First-principles data

compound  symmetry  expt.  functional  V/N [Å^3/atom]
AuNi3Sn4  P2/m  -  DFT-PBEsol  18.0
ZrSiN2O  Cm  -  DFT-PBEsol  14.2
ThCr2Si2-type BaRh2As2  I4/mmm  -  DFT-PBEsol  20.8
tetragonal SrTiO3  I4/mcm  volume = 11.84 Å³/atom (diffraction)  DFT-PBEsol  11.9
YTaO4  I-4m2  YTaO4 (P2/c): volume = 12.25 Å³/atom (diffraction)  DFT-PBE  14.9
GdCo4Ni  Cmmm  -  MACE-MPA-0 (machine-learned potential)  13.9
GaSb  I-4m2  -  DFT-PBE  24.9
CoCu3  Pm-3m  -  RPBE  12.2
CoPtNi  P3m1  -  SevenNet-l3i5 (machine-learned potential)  13.0
Bi6Sb2AsPO8Cl2  P1  -  DFT-PBE  19.4
SiGeO4  P63  -  DFT-PBE  17.0
Mg2CdZn3O6  Pm  -  MACE-MPA-0 (machine-learned potential)  10.6
SnPbSi4C3Ge3  Cm  -  DFT-PBEsol  17.2
B19 WIr  -  volume = 14.78 Å³/atom (diffraction)  DFT-PBEsol  14.7
Zn2SSe  P3m1  -  DFT (LDA)  19.9
Sr2MgB2O6  C2/m  volume = 11.35 Å³/atom (113 K, diffraction)  DFT-PBE  11.7